Calculated properties

When CuSi2 (copper silicide) (#225) is calculated with r2SCAN, the ΔEf is 0.25 eV atom⁻¹. When intermetallic Fe7Al6 (#2) is calculated with r2SCAN, the computed band gap Eg is 0.00 eV. We ran r2SCAN on HfSiAs (#129) and found that its magnetization M is 0.00 μB per atom. When InSbS3 (#160) is calculated with r²SCAN+rVV10, the static dielectric constant is 53.5. When K2Mg3Te4 (potassium magnesium telluride) (#6) is calculated with r2SCAN, the high-frequency dielectric constant ε∞ (r2SCAN) is 4.59. We ran r2SCAN on NiAg6Ge2O6 (#162) and found that its ΔEf is -0.96 eV atom⁻¹. We ran Boltzmann equation in r²SCAN+rVV10 on Ga2Te5 (gallium telluride) (#14) and found that its relative coherence contribution to the lattice thermal conductivity at 300 K (BTE, r2SCAN) is 5.01 %, its highest-to-lowest directional ratio of lattice thermal conductivity κl at 300 K obtained by solving the BTE with r2SCAN force constants is 3.10, its smallest principal value of the lattice thermal conductivity tensor at 300 K from the Boltzmann transport equation with r²SCAN is 0.95 W/mK, its ⟨Γ/ω⟩ (phonon BTE, r2SCAN, 300 K) is 1.63 % and its direction-averaged lattice contribution to the thermal conductivity at 300 K from Boltzmann transport theory at the r2SCAN level is 2.06 W/mK. When Zn2W3O8 (zinc tungsten oxide) (#186) (temperature: 300) is calculated with Boltzmann equation in r²SCAN+U, the isotropically averaged lattice contribution to the thermal conductivity at 300 K (DFT+U, r2SCAN functional) is 11.6 W/mK, the lattice thermal conductivity along the least conductive direction at 300 K (BTE, r2SCAN+U) is 6.80 W/mK, the ratio of maximum to minimum directional lattice thermal conductivity at 300 K from the Boltzmann transport equation with r2SCAN+U is 2.05, the mean fractional linewidth ⟨Γ/ω⟩ at T = 300 K from the r2SCAN+U phonon Boltzmann equation is 1.09 % and the coherence fraction κC/κL at 300 K (r2SCAN+U, BTE) is 2.00 %. When AgZn2GaSe4 (silver zinc gallium selenide) (#121) is calculated with r2SCAN, the shear modulus G is 24 GPa and the E-modulus is 63 GPa. We ran r²SCAN+D4 on BiTe2 (bismuth telluride) (#164) and found that its average volume per atom is 33.4 Å³/atom. We ran r2SCAN on YMgAlB6 (Pmma) and found that its ΔEf is -0.43 eV atom⁻¹. We ran r²SCANh on Mg3Si5As6 (#146) and found that its computed band gap Eg is 1.99 eV. We ran r²SCAN+rVV10 on InIrS3 (indium iridium sulfide) (#141) and found that its magnetization M is 0.00 μB per atom. When CoNi2Ga2Ge (P212121) is calculated with r2SCAN, the ΔEf is -0.26 eV atom⁻¹. We ran HSE06 on Si7Se12S2 (#5) and found that its average volume per atom is 45.3 Å³/atom. We ran r2SCAN on the (010) surface of Ni3Ge (nickel germanide) (#59) (non-spin-polarized) and found that its electron work function is 4.97 eV. We ran r²SCAN+U on SrMn(CO3)2 (R-3c) and found that its ΔEf is -2.18 eV atom⁻¹. We ran r²SCAN+rVV10 on the (102) surface of Li2BeSnTe4 (lithium beryllium tin telluride) (#121) and found that its surface energy γ is 0.48 J m⁻². We ran r2SCAN on GdAl(BO3)2 (Ibam) (temperature: 300) and found that its r2SCAN BTE 4ph share of heat-carrying phonon scattering at T = 300 K is 7.2 % and its Λ50 at 300 K (phonon BTE, r2SCAN) is 25.2 nm. When Sc7Ti2TaN10 (scandium titanium tantalum nitride) (#2) is calculated with r2SCAN, the average volume per atom is 10.8 Å³/atom. We ran HSE06 on Bi2WO6 (bismuth tungsten oxide) (#13) and found that its ΔEf is -1.59 eV atom⁻¹. As measured, Bi2WO6 (Pca21) has a formation enthalpy of -1441 kJ/mol (oxide-melt solution calorimetry). When ZrNbTe (zirconium niobium telluride) (#129) is calculated with r²SCAN+D4, the ΔEf is -0.59 eV atom⁻¹. We ran PBEsol on the (311) surface of BeAl2Se4 (beryllium aluminum selenide) (#227) and found that its surface energy γ is 0.52 J m⁻². When Ga3LiN3H (#156) is calculated with HSE06, the computed band gap Eg is 3.40 eV.